DFT results

Sm6MoO12 [No. 148] by r²SCAN -> heat of formation -3.46 eV per atom
TaRh7 [No. 225] by r²SCAN -> volume 14.1 Å³/atom
Ga7AlO12 [No. 2], phosphorus in an interstitial position (P_i) by r2SCAN, against HSE06's band edges -> donor ionisation energy (EC − ED) 1.14 eV, acceptor level position above Ev 3.24 eV, depth of the deepest CTL from the closest band edge 2.07 eV
Cu2HgO4 [No. 88] by r²SCAN -> crystal density 8.38 g cm⁻³, energy above the convex hull of competing phases 0 meV atom⁻¹, E_coh per atom 3.36 eV per atom
PtCuSn2 [P-3m1] by r²SCAN -> magnetic moment per atom 0.00 μ_B/atom
Zr2GeN [No. 194], pH: 7 by a Pourbaix diagram (r2SCAN, with tabulated energies of ions and oxides) -> energy above the Pourbaix hull at pH = 7 and E = 1.23 V 5.82 eV per atom, proportion of atoms other than O and H forming aqueous or gaseous species at 1.23 V and pH 7 25 %, volume of oxygen-bearing solid decomposition products relative to the original volume at 1.23 V and pH 7 1.6
Sc2BiO(100) surface [No. 129] by r²SCAN (remark: on (100), with the saddle 0.42 eV below the gas) -> H2 dissociation barrier starting from the gas-phase molecule at the r2SCAN level 0 eV
In2Ga4O9 [No. 165] by r²SCAN -> volume 10.7 Å³/atom
NaGeTaO5 [C2/c], neutral O vacancy, O-rich by HSE -> formation energy 3.85 eV
Ti5NbC3 [No. 12] by r²SCAN -> largest local moment 0.04 μ_B, saturation magnetization 0.02 T, modulus of the electron spin polarization P(EF) 11 %
ZrTe4(110) surface [No. 124] by the study of adsorption in BEEF-vdW (on RPBE's structures) -> BEEF-vdW error estimate for E_ads(H) 0.10 eV, BEEF-vdW error estimate for E_ads(S) 0.11 eV, BEEF-vdW ensemble uncertainty in the adsorption energy difference between H and S 0.13 eV
L12 TiAl3 [No. 221] by r²SCAN -> minimum swap energy ΔE_swap over pairs of unlike atoms 1.45 eV
Ta2AlC MAX phase [No. 194], no spin by r²SCAN -> volume 14.3 Å³/atom
NaTc3As2 [No. 12] by r²SCAN -> magnetic moment per atom 0.00 μ_B/atom
ZrTiC2 [No. 166], Cl as a dilute alloying solute by r²SCAN -> solution energy of Cl on the C site -1.47 eV, enthalpy of solution of Cl substituting for C at the solubility limit 1.33 eV, volume change per Cl atom substituting for C 10.6 Å^3
PtGaSn [F-43m] by r2SCAN+rVV10 -> surface energy of the most stable facet and termination 0.85 J/m2, work function ϕ of the energetically favoured termination of the easiest-to-form crystal face 4.56 eV
CdSe [No. 186] by r2SCAN+rVV10 -> electron DOS mass 0.10 m_0, DOS effective mass md* for holes 1.86 m_0, minimum energy separation to the next conduction band for states near the CBM 0.60 eV, effective electron mass mn* in the direction of lowest mass 0.10 m_0, heaviest principal electron mass 0.10 m_0, energy separation between the CBM and the opposite-spin conduction band edge 0.00 eV; vs measured: CdSe (phase not stated): electron mass = 0.13 m_e (4 K)
CaHfN2 [No. 166] by r²SCAN (remark: without LO-TO splitting) -> highest optical phonon frequency at Γ 633 1/cm
Si4SeS3 [No. 2] by HSE -> calculated direct gap Eg^dir 0.71 eV
Cs2LiLuCl6 [No. 225] by an estimate of Ce³⁺'s light (r2SCAN+U ΔSCF and a learned potential's force constants, scaled to measurement) -> estimated photon energy of 5d → 4f emission from trivalent cerium 3.48 eV
Ti4Ga2AlGe5(116) surface [No. 119] by r²SCAN -> work function φ 4.32 eV
Y2AgCd [No. 123] by r²SCAN -> magnetic moment per atom 0.00 μ_B/atom
Ac3CoO6 [Cmc21] by HSE -> calculated direct gap Eg^dir 3.26 eV
RbLaSe2 [R-3m] by HSE -> calculated electronic band gap 3.01 eV
Ru2Ge [No. 62] by r²SCAN -> heat of formation -0.08 eV per atom
SrCa2O3 [No. 164], fluorine in an interstitial position (F_i) by the study of a defect (r2SCAN, against HSE06's band edges) -> ΔEf of the defect at midgap under optimal growth conditions for its formation 2.07 eV, midgap interstitial formation energy E_form relative to the elemental phase -1.87 eV
Fe8Co [No. 139] by r2SCAN+rVV10 -> magnetic moment per atom 2.55 μ_B/atom
Na2Cu(C3H2O3N3)4·6H2O [No. 2] by r2SCAN+rVV10 -> crystal density 2.10 g cm⁻³, energy above the convex hull of competing phases 37 meV atom⁻¹, E_coh per atom 4.76 eV per atom
YAgCd2 [No. 63] by r2SCAN+rVV10 -> crystal density 7.94 g cm⁻³, energy above the convex hull of competing phases 20 meV atom⁻¹, E_coh per atom 2.84 eV per atom, electronic DOS g(EF) 0.46 per eV per atom
Cu2PSe3 [No. 44] by r2SCAN+rVV10 -> particle elongation (Gibbs–Wulff construction) 1.37, flatness of the crystal's equilibrium form 1.03, surface area fraction of the dominant form on the equilibrium crystal shape 44 %, mean specific surface energy of the Wulff polyhedron 0.41 J/m2, 5 nm particle formation energy -0.073 eV per atom, sphericity of the equilibrium crystal shape 0.90
FeB-type HfSi, Sb as a dilute alloying solute by r²SCAN -> antimony heat of solution 1.12 eV, dissolution energy of antimony at saturation 1.58 eV, Sb solute misfit volume ΔV 10.7 Å^3, heat of solution at saturation minus that from the element 0.46 eV
orthorhombic perovskite BiInO3 [No. 33] by r²SCAN -> incompressibility 103 GPa